Computed values

According to DFT (PBEsol), fluorite-type magnesium fluoride in Fm$\bar{3}$m has a heat of formation of -3.4 eV/atom. Measurements on MgF2 (P42/mnm) find a formation enthalpy of -1124 kJ/mol, or -3.883 eV/atom (quoted CODATA key value).
At the MACE-MPA-0 (machine-learned potential) level, Ge1 Pd3 Sn1 Zn3 in Pm shows a heat of formation of -0.3 eV/atom.
According to r2SCAN meta-GGA, Al2 Nb1 Pt1 in I$\bar{4}$m2 has a heat of formation of -0.6 eV/atom.
According to MACE-MPA-0+D3(BJ) (machine-learned potential), rhombohedral potassium niobate in R3m has a heat of formation of -2.7 eV/atom. In the lab, KNbO3 (orthorhombic perovskite, Amm2) shows a formation enthalpy of -1336 kJ/mol (powder, 298 K, oxide melt solution calorimetry with thermochemical cycle).